Calculated properties

formula; symmetry; system; theory; remark; result; observed
A15 V3Si; Pm-3n; +0.75% uniaxial strain along [111]; DFT-PBEsol; -; "density of states within about 0.2 eV of the Fermi energy 1.508 states/eV per atom; strain energy 0.375 meV atom⁻¹; longitudinal stress in uniaxial tension (+) or compression (−) 1.358 GPa"; -
tetragonal Pt2ZrLi; P4/mmm; on the lattice of LiNbPt2; DFT-PBEsol; -; "density of states within about 0.2 eV of the Fermi energy 0.633 states/eV per atom; G_VRH 71.69 GPa; aggregate Young's modulus Y (VRH) 190.2 GPa; elastic stiffness coefficient c11 276.6 GPa; elastic stiffness coefficient c12 132.3 GPa; elastic stiffness coefficient c13 147.4 GPa"; -
Y2Ni2Sn; Immm; -; DFT (LDA); -; density of states within about 0.2 eV of the Fermi energy 0.736 states/eV per atom; -
rhombohedral Pt (platinum); R-3m; -; DFT-r2SCAN; -; "density of states within about 0.2 eV of the Fermi energy 1.695 states/eV per atom; mean Fermi speed 3.830 10⁵ m/s"; -
tetragonal PtCo; P4/mmm; on the lattice of RuPt; PBEsol+SOC; -; "density of states within about 0.2 eV of the Fermi energy 1.234 states/eV per atom; largest atomic spin magnetic moment 1.934 μB; largest single-atom μ_orb (magnitude) 0.110 μB"; PtCo (P4/mmm): ordered moment = 1.7 μB (for Co, on a powder)
tetragonal Ga2AuAgLa; P4/nmm; -; HSEsol; -; density of states within about 0.2 eV of the Fermi energy 0.464 states/eV per atom; -
trigonal Ni2Fe7; P-3m1; +3.6% biaxial strain in the (0001) plane, other dimensions held; HISS; doubtful: the cells may be in different spin or electronic states, so their differences needn't come from the stated change; "density of states within about 0.2 eV of the Fermi energy 0.258 states/eV per atom; spin polarisation of the electronic states near the Fermi level -20.46 %; largest atomic spin magnetic moment 3.236 μB"; -
IrMoO5; Amm2; at 8 GPa; MS-B86bl; -; density of states within about 0.2 eV of the Fermi energy 0.236 states/eV per atom; -
monoclinic Ga5Y4Ge; C2/m; on the lattice of Y4Si5Ge; DFT-r2SCAN; -; density of states within about 0.2 eV of the Fermi energy 0.704 states/eV per atom; -
tetragonal Al4Co3Fe; P4/mmm; -; DFT-r2SCAN; -; "density of states within about 0.2 eV of the Fermi energy 0.388 states/eV per atom; spin polarisation of the electronic states near the Fermi level -44.04 %; largest atomic spin magnetic moment 0.556 μB"; -
Pt5CuP; P4/mmm; -1.5% biaxial strain in the (001) plane; DFT-HSE06; -; density of states within about 0.2 eV of the Fermi energy 0.449 states/eV per atom; -
orthorhombic AlRuMg; Amm2; on the lattice of MgRuGa; vdW-DF-cx; -; density of states within about 0.2 eV of the Fermi energy 0.373 states/eV per atom; -
trigonal Hf3C2N; P-3m1; -; PBEsol+D3(BJ)-ATM; -; density of states within about 0.2 eV of the Fermi energy 0.159 states/eV per atom; -
KPtH3; P63/mmc; -; DFT-PBEsol; doubtful; density of states within about 0.2 eV of the Fermi energy 0.084 states/eV per atom; -
tetragonal ZnPdLa2Sb2O2; P-4m2; -; DFT-HSE06; -; density of states within about 0.2 eV of the Fermi energy 0.176 states/eV per atom; -
orthorhombic SnCdSSe; Pmm2; at 4 GPa; DFT-HSE06; -; density of states within about 0.2 eV of the Fermi energy 0.138 states/eV per atom; -
tetragonal PdCoFeMn; I-4m2; -; DFT-PBEsol; not the ground state; "density of states within about 0.2 eV of the Fermi energy 1.410 states/eV per atom; mean Fermi speed 2.425 10⁵ m/s; spin polarisation of the electronic states near the Fermi level 35.62 %; G_VRH 95.06 GPa; aggregate Young's modulus Y (VRH) 243.1 GPa; elastic stiffness coefficient c11 225.3 GPa"; -
rhombohedral GaAu3Mg4; R-3m; -; DFT (LDA); -; density of states within about 0.2 eV of the Fermi energy 0.288 states/eV per atom; -
orthorhombic In4GaAs3Bi2; Imm2; on the lattice of In4GaAs3Sb2; DFT-PBEsol; -; density of states within about 0.2 eV of the Fermi energy 0.501 states/eV per atom; -
Fe2Pd7; P-31m; on the lattice of Fe2Ni7; DFT-r2SCAN; -; "density of states within about 0.2 eV of the Fermi energy 0.532 states/eV per atom; spin polarisation of the electronic states near the Fermi level -54.64 %; largest atomic spin magnetic moment 3.117 μB"; -
hexagonal HfN (hafnium(III) nitride); P-62m; -3% biaxial strain in the (0001) plane; DFT (LDA); doubtful: the average over energy may be far from the value at the Fermi level itself, and can even change the other way; density of states within about 0.2 eV of the Fermi energy 0.516 states/eV per atom; -
trigonal ZrY2C3; P-3m1; -; DFT-PBEsol; -; density of states within about 0.2 eV of the Fermi energy 0.601 states/eV per atom; -
trigonal WSe2 (tungsten(IV) selenide); P-3m1; at 8 GPa; rev-vdW-DF2; -; "density of states within about 0.2 eV of the Fermi energy 0.358 states/eV per atom; mean Fermi speed 4.834 10⁵ m/s; enthalpy relative to the P-6m2 phase 143.5 meV atom⁻¹"; -
rhombohedral Ni3PdGeSi3; R3; -; N12; -; density of states within about 0.2 eV of the Fermi energy 0.363 states/eV per atom; -